DFT results

r²SCAN run on LiO [P-6m2], under an applied pressure of 8 GPa finished: volume = 8 Å³/atom [observed: LiO (P63/mmc) at ambient pressure: volume = 8.37 Å³/atom (diffraction)]
PET-MAD-S 1.6+D3(BJ) (machine-learned potential) run on Cs3AuBr2 [I4/mmm] (remark: without LO-TO splitting) finished: highest-frequency Γ mode without LO–TO splitting = 82 cm-1
SevenNet-0 (machine-learned potential) run on In2Pt3Te2 [R-3m] finished: bulk modulus B = 63 GPa
r2SCAN+D3(BJ)-ATM run on Cd2BeS3 [P-3m1] finished: volume = 17 Å³/atom